Computed values

We ran r2SCAN+D3(BJ)-ATM on monoclinic HfO2 [P21/c] (remark: without LO-TO splitting) and found that its highest zone-center phonon frequency is 774 cm-1. In the lab, it shows a highest zone-centre phonon of 773 cm⁻¹ (Raman scattering).

We ran rVV10 on LiZnAs [R$\bar{3}$m] and found that its volume is 20.6 Å³/atom.

When RuGa$_{2}$ [Fddd] is calculated with PET-OMAD-S (machine-learned potential), the shear modulus (Hill average) is 83.84 GPa, the Young's modulus (Hill average) is 215.1 GPa, the Poisson's ratio (Hill average) is 0.283, the longitudinal speed of sound in a polycrystal is 5.369 km/s, the transverse speed of sound in a polycrystal is 2.953 km/s and the elastic Debye temperature is 408.1 K. As measured, it has a Debye temperature of 450 K (orthorhombic TiSi2 type, ceramic, from elastic constants, ultrasonic pulse echo).

We ran PET-OMat-S (machine-learned potential) on BaMgO2 [P3121] and found that its volume is 17.6 Å³/atom.

We ran MS1 on LaNaOSe [P4/nmm] (remark: doubtful) and found that its mean electron effective mass is 1.48 m_e.

We ran PET-OMAD-S+D3(BJ) (machine-learned potential) on CdHgZn$_{5}$S$_{7}$ [R3m] and found that its volume is 20.2 Å³/atom.

We ran HSE06 on Pb$_{2}$MgSSe$_{2}$ [Imm2] (fixed Pb$_{2}$CdSSe$_{2}$ cell) and found that its computed band gap is 1.18 eV.

We ran HSE06 on HfFeIrAl [F$\bar{4}$3m] and found that its formation energy is -0.70 eV/atom.

When Sr$_{2}$TlTaO$_{6}$ [Fm$\bar{3}$m] is calculated with HSEsol, the volume is 13.9 Å³/atom.

We ran PBEsol on BaLuTe$_{2}$ [P4/mmm] and found that its bulk modulus is 43 GPa.

When BeHgGeTe$_{4}$ [I$\bar{4}$] is calculated with HSE06, the lowest optical phonon at the zone centre (negative if imaginary) is 46.13 cm⁻¹.

We ran PET-MAD-S 1.6 (machine-learned potential) on Hg$_{2}$Mg$_{2}$S$_{3}$Se [Pmm2] and found that its shear modulus (Hill average) is 16.82 GPa, its Young's modulus (Hill average) is 45.69 GPa, its Poisson's ratio (Hill average) is 0.358, its longitudinal speed of sound in a polycrystal is 3.846 km/s, its transverse speed of sound in a polycrystal is 1.808 km/s and its elastic Debye temperature is 206.6 K.

We ran PET-MAD-S 1.6 (machine-learned potential) on Mg$_{4}$ZnS$_{2}$Se$_{3}$ [Imm2] ((001) biaxial strain, ε = +1.5%) and found that its energy relative to the unstrained cell is 1.893 meV/atom and its mean in-plane stress, positive in tension is 0.816 GPa.

We ran HLE16 on InGa$_{4}$As$_{5}$ [Imm2] and found that its hole mass (harmonic mean over directions) is 0.093 m_e.

We ran DD-PBE0 on In$_{2}$Al$_{5}$P$_{4}$As$_{3}$ [R3m] and found that its computed smallest direct gap is 1.811 eV.

When ScHfN$_{2}$ [P4/mmm] is calculated with GAM, the volume is 11.6 Å³/atom.

We ran SevenNet-0 (machine-learned potential) on TiMoNi [I4mm] and found that its lowest optical phonon at the zone centre (negative if imaginary) is 112.8 cm⁻¹.

We ran PBEsol on LaBiO$_{2}$Br$_{2}$ [P4mm] and found that its long-wavelength refractive index (mean over directions) is 2.462 and its birefringence (extraordinary less ordinary index) is -0.192.

We ran LDA on Mg$_{2}$SeTe [R$\bar{3}$m] (P = 1 GPa) and found that its computed band gap is 0.35 eV.

We ran PET-OMAD-S (machine-learned potential) on IrRh$_{3}$ [Pmmm] and found that its formation energy is -0.02 eV/atom.

When CdMg$_{2}$Se$_{3}$ [Immm] is calculated with r2SCAN, the formation energy is -1.18 eV/atom.

When Ta$_{2}$RuV$_{2}$N$_{5}$ [P3m1] is calculated with PBEsol (remark: without LO-TO splitting), the highest zone-center phonon frequency is 651 cm-1.

We ran PBEsol on BeZnS2 [P-4m2] and found that its formation energy is -0.94 eV/atom.

We ran LDA on ZnIn$_{2}$SnP$_{4}$ [I$\bar{4}$2m] and found that its bulk modulus is 74 GPa.

When Mg$_{2}$CdZnSeS$_{3}$ [Cm] is calculated with r2SCAN, the mean electronic relative permittivity is 4.714 and the long-wavelength refractive index (mean over directions) is 2.171.

We ran LDA on MgHgZnTe$_{3}$ [Pmm2] and found that its mean electron effective mass is 0.06 m_e.

We ran DD-RSH-CAM on Al$_{3}$BN$_{4}$ [P$\bar{4}$3m] ((110) biaxial strain, ε = +0.5%) and found that its computed band gap is 5.49 eV.

When CdHg$_{3}$S$_{3}$Se [R3m] is calculated with GAM, the formation energy is -0.13 eV/atom.

We ran PET-OMAD-S (machine-learned potential) on Cd$_{2}$GeSiP$_{4}$ [I$\bar{4}$] and found that its elastic constant C44 is 46.17 GPa, its Poisson's ratio (Hill average) is 0.298, its longitudinal speed of sound in a polycrystal is 5.343 km/s, its transverse speed of sound in a polycrystal is 2.867 km/s and its elastic Debye temperature is 342.7 K.

When MgCdSTe [P3m1] (uniaxial strain ∥ [0001]: -0.5%) is calculated with r2SCAN, the lowest optical phonon at the zone centre (negative if imaginary) is 41.73 cm⁻¹.

We ran rMS-RPBEl on PdCuGa$_{2}$ [P4/mmm] (remark: doubtful: it relaxed to a cell whose proportions differ from the given one's by over 8%) and found that its density of states within about 0.2 eV of the Fermi level is 0.220 states/eV per atom and its mean Fermi velocity is 10.62 10⁵ m/s.

We ran r2SCAN on KSc$_{2}$F$_{7}$ [Cmmm] and found that its static dielectric constant is 9.1.